Zr$_3$Fe$_4$Ge$_4$ [Immm]
functional: r²SCAN
largest local moment: 2.43 μB
magnetisation μ$_{0M}$: 0.00 T
spin polarization ratio at the Fermi energy (absolute value): 0.0 %
energetic preference for ferromagnetism over the lowest-lying alternative ordering: -8 meV per magnetic atom

GdMg$_4$Pd$_2$Ag$_3$ [I4/m]
functional: r²SCAN
largest local moment: 7.11 μB
magnetisation μ$_{0M}$: 0.46 T
spin polarization ratio at the Fermi energy (absolute value): 13 %
energetic preference for ferromagnetism over the lowest-lying alternative ordering: 1 meV per magnetic atom

spinel Ni$_2$CoO$_4$ [Fd-3m]
functional: r²SCAN+U
largest local moment: 2.72 μB
magnetisation μ$_{0M}$: 0.17 T
spin polarization ratio at the Fermi energy (absolute value): 100 %
energetic preference for ferromagnetism over the lowest-lying alternative ordering: -106 meV per magnetic atom

Mn3VPN5 [P21]
functional: r²SCAN
largest local moment: 3.76 μB
magnetisation μ$_{0M}$: 0.00 T
energetic preference for ferromagnetism over the lowest-lying alternative ordering: -216 meV per magnetic atom

Cd$_2$Fe$_2$O$_5$ [Ima2]
functional: r²SCAN+rVV10
largest local moment: 3.77 μB
magnetisation μ$_{0M}$: 0.00 T
energetic preference for ferromagnetism over the lowest-lying alternative ordering: -299 meV per magnetic atom

K3NiO2 [P4/mmm]
functional: r²SCAN
largest local moment: 1.09 μB
magnetisation μ$_{0M}$: 0.00 T
spin polarization ratio at the Fermi energy (absolute value): 0.0 %
energetic preference for ferromagnetism over the lowest-lying alternative ordering: -18 meV per magnetic atom

MnVF$_6$ [R-3]
functional: r²SCAN+U
largest local moment: 4.21 μB
magnetisation μ$_{0M}$: 0.00 T
energetic preference for ferromagnetism over the lowest-lying alternative ordering: -3 meV per magnetic atom

NiFe$_2$OF$_6$ [C2/c]
functional: r²SCAN+U
largest local moment: 3.77 μB
magnetisation μ$_{0M}$: 0.00 T
energetic preference for ferromagnetism over the lowest-lying alternative ordering: -167.1 meV per magnetic atom

Ag2MnIn [Fm-3m]
functional: r²SCAN
largest local moment: 4.28 μB
magnetisation μ$_{0M}$: 0.69 T
spin polarization ratio at the Fermi energy (absolute value): 27 %
energetic preference for ferromagnetism over the lowest-lying alternative ordering: 14 meV per magnetic atom

sodium nickel oxide (NaNiO$_2$) [Imma]
functional: r²SCAN+U
remark: the magnetic order is undecided
largest local moment: 1.56 μB
magnetisation μ$_{0M}$: 0.21 T
spin polarization ratio at the Fermi energy (absolute value): 16 %
measured: NaNiO2 (monoclinic Jahn-Teller distorted layered structure, C2/m): ordered moment 1 μB (powder, for Ni, neutron diffraction)

Lu$_7$Ni$_2$Te$_2$ [Imm2]
functional: r²SCAN
largest local moment: 0.03 μB
magnetisation μ$_{0M}$: 0.02 T
spin polarization ratio at the Fermi energy (absolute value): 6 %
energetic preference for ferromagnetism over the lowest-lying alternative ordering: 0.0 meV per magnetic atom

Na$_2$VO$_3$ [Fddd]
functional: r²SCAN+U
largest local moment: 0.82 μB
magnetisation μ$_{0M}$: 0.18 T
energetic preference for ferromagnetism over the lowest-lying alternative ordering: 7 meV per magnetic atom

RbCoF$_4$ [P4/mbm]
functional: r²SCAN
largest local moment: 3.02 μB
magnetisation μ$_{0M}$: 0.00 T
energetic preference for ferromagnetism over the lowest-lying alternative ordering: -100 meV per magnetic atom

AgFeBr4 [P-42c]
functional: r²SCAN+U+rVV10
largest local moment: 3.88 μB
magnetisation μ$_{0M}$: 0.00 T
energetic preference for ferromagnetism over the lowest-lying alternative ordering: -8 meV per magnetic atom

MgMnO$_2$ [R-3m]
functional: GGA-PBE
largest local moment: 4.05 μB
magnetisation μ$_{0M}$: 0.00 T
energetic preference for ferromagnetism over the lowest-lying alternative ordering: -110 meV per magnetic atom

CuGeF$_7$ [Imma]
functional: r²SCAN
largest local moment: 1.19 μB
magnetisation μ$_{0M}$: 0.00 T
energetic preference for ferromagnetism over the lowest-lying alternative ordering: -52 meV per magnetic atom

Cs$_3$CuBr$_2$F$_3$ [C2/m]
functional: r²SCAN
largest local moment: 0.69 μB
magnetisation μ$_{0M}$: 0.00 T
energetic preference for ferromagnetism over the lowest-lying alternative ordering: -52 meV per magnetic atom

TaMn2Pt3Sb3 [Imm2]
functional: r²SCAN
largest local moment: 4.30 μB
magnetisation μ$_{0M}$: 0.00 T
energetic preference for ferromagnetism over the lowest-lying alternative ordering: -29 meV per magnetic atom

Rb$_2$CrO$_3$ [Cmce]
functional: r²SCAN+U
largest local moment: 1.41 μB
magnetisation μ$_{0M}$: 0.00 T
energetic preference for ferromagnetism over the lowest-lying alternative ordering: -48 meV per magnetic atom

CsMn$_2$(PO$_4$)$_2$ [I-4]
functional: r²SCAN
remark: the magnetic order is undecided
largest local moment: 3.72 μB
magnetisation μ$_{0M}$: 0.45 T

rhombohedral BrCoO4Re [R3m]
functional: r²SCAN
remark: the magnetic order is undecided
largest local moment: 2.42 μB
magnetisation μ$_{0M}$: 0.00 T
energetic preference for ferromagnetism over the lowest-lying alternative ordering: 0.0 meV per magnetic atom

Mn$_2$Sc$_2$O$_7$ [Fd-3m]
functional: r²SCAN
largest local moment: 2.53 μB
magnetisation μ$_{0M}$: 0.64 T
energetic preference for ferromagnetism over the lowest-lying alternative ordering: 2 meV per magnetic atom

Gd$_2$CdPb$_2$ [P4/mbm]
functional: r²SCAN
largest local moment: 7.20 μB
magnetisation μ$_{0M}$: 0.00 T
spin polarization ratio at the Fermi energy (absolute value): 0.0 %
energetic preference for ferromagnetism over the lowest-lying alternative ordering: -20.5 meV per magnetic atom

CoMn$_2$Cr$_2$O$_8$ [Imm2]
functional: r²SCAN
largest local moment: 2.58 μB
magnetisation μ$_{0M}$: 0.76 T
energetic preference for ferromagnetism over the lowest-lying alternative ordering: -49 meV per magnetic atom

MnTiO$_4$ [P2/c]
functional: r²SCAN+U
largest local moment: 2.59 μB
magnetisation μ$_{0M}$: 0.00 T
energetic preference for ferromagnetism over the lowest-lying alternative ordering: -3 meV per magnetic atom

CrSbF$_8$ [Cmcm]
functional: r²SCAN+U
remark: the magnetic order is undecided
largest local moment: 2.43 μB
magnetisation μ$_{0M}$: 0.24 T
energetic preference for ferromagnetism over the lowest-lying alternative ordering: 0.0 meV per magnetic atom

Gd$_2$Al$_3$Ge$_4$ [Cmce]
functional: r²SCAN
remark: the magnetic order is undecided
largest local moment: 7.09 μB
magnetisation μ$_{0M}$: 0.00 T
spin polarization ratio at the Fermi energy (absolute value): 0.0 %
energetic preference for ferromagnetism over the lowest-lying alternative ordering: 0.0 meV per magnetic atom

KCuFe$_2$O$_4$ [C2/m]
functional: r²SCAN
largest local moment: 3.45 μB
magnetisation μ$_{0M}$: 0.00 T
energetic preference for ferromagnetism over the lowest-lying alternative ordering: -453.2 meV per magnetic atom

manganese(II) oxide (MnO) [I-4m2]
functional: r²SCAN+rVV10
largest local moment: 3.84 μB
magnetisation μ$_{0M}$: 0.00 T
energetic preference for ferromagnetism over the lowest-lying alternative ordering: -292.9 meV per magnetic atom
measured: MnO (phase not stated): ordered moment 4.58 μB (for Mn, type-II antiferromagnetic phase)

CrB$_3$O$_6$ [P6$_3$/mmc]
functional: r²SCAN+U
largest local moment: 2.41 μB
magnetisation μ$_{0M}$: 0.00 T
energetic preference for ferromagnetism over the lowest-lying alternative ordering: -87 meV per magnetic atom

silver(II) fluoride (AgF$_2$) [Pna2$_1$]
functional: r²SCAN
largest local moment: 0.48 μB
magnetisation μ$_{0M}$: 0.00 T
energetic preference for ferromagnetism over the lowest-lying alternative ordering: -72 meV per magnetic atom
measured: AgF2 (orthorhombic, Pbca): ordered moment 0.66 μB (for Ag, 4.2 K)

VTcBr$_6$ [P31m]
functional: r²SCAN+U+rVV10
largest local moment: 2.25 μB
magnetisation μ$_{0M}$: 0.00 T
energetic preference for ferromagnetism over the lowest-lying alternative ordering: -124 meV per magnetic atom